Computed values

When TiMoAl6 in P4/mmm, tetragonal is calculated with LDA, the volume is 14.8 Å³ per atom.
When PbGe in P6_3mc, hexagonal is calculated with PET-MAD-S 1.6 (machine-learned potential), the volume is 32.2 Å³ per atom.
When CrMoN2 in P-3m1, trigonal (biaxially strained by -1.2% in the (0001) plane) is calculated with LDA (remark: doubtful), the volume is 8.6 Å³ per atom.
When rhombohedral potassium niobium oxide in R3m, rhombohedral is calculated with PBEsol, the volume is 12.8 Å³ per atom. When KNbO3 (P4mm) is measured, the volume is 12.98 Å³/atom (diffraction).